According to DFT-r2SCAN, Ni4CaO6 (space group #63) has a maximum atomic magnetic moment μ_max of 1.57 μ_B, a saturation magnetic polarisation Js of 0.00 T, a magnitude of the spin polarization at the Fermi level of 0.00 % and an energy of the lowest non-ferromagnetic order relative to the ferromagnetic state of -28 meV per magnetic atom.
At the r2SCAN+rVV10 level, Ga31CrSb24As8 (space group #8) (remark: the magnetic order is undecided) shows a maximum atomic magnetic moment μ_max of 3.19 μ_B, a saturation magnetic polarisation Js of 0.00 T, a magnitude of the spin polarization at the Fermi level of 0.00 % and an energy of the lowest non-ferromagnetic order relative to the ferromagnetic state of -4 meV per magnetic atom.
According to HSEsol, Sn8CuBa15Te24 (space group #1) (remark: the magnetic order is undecided) has a maximum atomic magnetic moment μ_max of 0.10 μ_B and a saturation magnetic polarisation Js of 0.01 T.
According to DFT-r2SCAN, Nb3Mo2O12 (space group Pbcn) has a maximum atomic magnetic moment μ_max of 0.71 μ_B, a saturation magnetic polarisation Js of 0.12 T, a magnitude of the spin polarization at the Fermi level of 100 % and an energy of the lowest non-ferromagnetic order relative to the ferromagnetic state of 22 meV per magnetic atom.
According to DFT-r2SCAN, orthorhombic Cr3C2 has a maximum atomic magnetic moment μ_max of 1.64 μ_B, a saturation magnetic polarisation Js of 0.00 T and a magnitude of the spin polarization at the Fermi level of 0.00 %.
According to r2SCAN+U, NaCuSO4F (space group #15) has a maximum atomic magnetic moment μ_max of 0.77 μ_B, a saturation magnetic polarisation Js of 0.00 T and an energy of the lowest non-ferromagnetic order relative to the ferromagnetic state of -16 meV per magnetic atom.
At the DFT-r2SCAN level, orthorhombic perovskite MoSrO3 (space group #74) shows a maximum atomic magnetic moment μ_max of 0.80 μ_B, a saturation magnetic polarisation Js of 0.00 T, a magnitude of the spin polarization at the Fermi level of 0.00 % and an energy of the lowest non-ferromagnetic order relative to the ferromagnetic state of -108 meV per magnetic atom.
According to DFT-r2SCAN, Sn4Be8CrSi3P16 (space group #82) (remark: the magnetic order is undecided) has a maximum atomic magnetic moment μ_max of 2.15 μ_B and a saturation magnetic polarisation Js of 0.04 T.
According to DFT-r2SCAN, Y6C2N (space group #12) has a maximum atomic magnetic moment μ_max of 0.04 μ_B, a saturation magnetic polarisation Js of 0.06 T and a magnitude of the spin polarization at the Fermi level of 3 %.
At the r2SCAN+U level, V2NiTe2O10 (space group #2) shows a maximum atomic magnetic moment μ_max of 1.69 μ_B, a saturation magnetic polarisation Js of 0.00 T and an energy of the lowest non-ferromagnetic order relative to the ferromagnetic state of -3 meV per magnetic atom.
According to DFT-r2SCAN, SnSc2O (space group #62) has a maximum atomic magnetic moment μ_max of 0.19 μ_B, a saturation magnetic polarisation Js of 0.05 T and a magnitude of the spin polarization at the Fermi level of 58 %.
At the DFT-r2SCAN level, NbTi3P3 (space group #221) shows a maximum atomic magnetic moment μ_max of 0.42 μ_B, a saturation magnetic polarisation Js of 0.17 T, a magnitude of the spin polarization at the Fermi level of 30 % and an energy of the lowest non-ferromagnetic order relative to the ferromagnetic state of 10.1 meV per magnetic atom.
According to DFT-r2SCAN, Ti4TaAl3 (space group I4/mcm) has a maximum atomic magnetic moment μ_max of 0.66 μ_B, a saturation magnetic polarisation Js of 0.00 T, a magnitude of the spin polarization at the Fermi level of 0.00 % and an energy of the lowest non-ferromagnetic order relative to the ferromagnetic state of -15 meV per magnetic atom.
At the r2SCAN+U level, MoNi7Bi16O48 (space group #12) (remark: the magnetic order is undecided) shows a maximum atomic magnetic moment μ_max of 1.70 μ_B, a saturation magnetic polarisation Js of 0.03 T, a magnitude of the spin polarization at the Fermi level of 2 % and an energy of the lowest non-ferromagnetic order relative to the ferromagnetic state of -8 meV per magnetic atom.
According to DFT-r2SCAN, CoY2Si2 (space group #12) (remark: the magnetic order is undecided) has a maximum atomic magnetic moment μ_max of 0.93 μ_B, a saturation magnetic polarisation Js of 0.16 T, a magnitude of the spin polarization at the Fermi level of 28 % and an energy of the lowest non-ferromagnetic order relative to the ferromagnetic state of 2 meV per magnetic atom.
According to r2SCANh, CrGe15Te8Se8 (space group #1) has a maximum atomic magnetic moment μ_max of 3.61 μ_B and a saturation magnetic polarisation Js of 0.06 T.
According to r2SCANh, WSn7O16 (space group #148) (remark: the magnetic order is undecided) has a maximum atomic magnetic moment μ_max of 0.87 μ_B, a saturation magnetic polarisation Js of 0.09 T and an energy of the lowest non-ferromagnetic order relative to the ferromagnetic state of 1 meV per magnetic atom.
At the DFT-PBEsol level, Fe3MnNb2 (space group #194) (remark: the magnetic order is undecided) shows a maximum atomic magnetic moment μ_max of 0.82 μ_B, a saturation magnetic polarisation Js of 0.15 T and a magnitude of the spin polarization at the Fermi level of 29 %.
According to DFT-HSE06, MnBa2TeO6 (space group #225) has a maximum atomic magnetic moment μ_max of 4.25 μ_B, a saturation magnetic polarisation Js of 0.00 T and an energy of the lowest non-ferromagnetic order relative to the ferromagnetic state of -23 meV per magnetic atom. As measured, it has an ordered moment of 4.34 μB (for Mn, 2.1 K, neutron powder diffraction).
At the DFT-r2SCAN level, Eu2In3Al (space group P3m1) (remark: the magnetic order is undecided) shows a maximum atomic magnetic moment μ_max of 6.88 μ_B, a saturation magnetic polarisation Js of 1.02 T, a magnitude of the spin polarization at the Fermi level of 63 % and an energy of the lowest non-ferromagnetic order relative to the ferromagnetic state of 9 meV per magnetic atom.
According to DFT-r2SCAN, Fe10Sr10O29 (space group #47) has a maximum atomic magnetic moment μ_max of 3.36 μ_B, a saturation magnetic polarisation Js of 0.00 T, a magnitude of the spin polarization at the Fermi level of 0.00 % and an energy of the lowest non-ferromagnetic order relative to the ferromagnetic state of -26 meV per magnetic atom. Experiment gives SrFeO2.9 (alloy, perovskite) an ordered moment of 2.3 μB (for Fe, 4 K, average over Fe3+ and Fe4+, oxygen-deficient).
At the DFT-r2SCAN level, Zn6Hf6N (space group #227) (remark: the magnetic order is undecided) shows a maximum atomic magnetic moment μ_max of 0.07 μ_B, a saturation magnetic polarisation Js of 0.07 T, a magnitude of the spin polarization at the Fermi level of 22 % and an energy of the lowest non-ferromagnetic order relative to the ferromagnetic state of 2 meV per magnetic atom.
According to DFT-r2SCAN, Li2Ti4O8H (space group #7) (remark: the magnetic order is undecided) has a maximum atomic magnetic moment μ_max of 0.45 μ_B, a saturation magnetic polarisation Js of 0.00 T and an energy of the lowest non-ferromagnetic order relative to the ferromagnetic state of -13.2 meV per magnetic atom.
At the DFT-r2SCAN level, Co24Fe7Ta (space group #221) shows a maximum atomic magnetic moment μ_max of 3.01 μ_B, a saturation magnetic polarisation Js of 1.97 T, a magnitude of the spin polarization at the Fermi level of 57 % and an energy of the lowest non-ferromagnetic order relative to the ferromagnetic state of 56 meV per magnetic atom.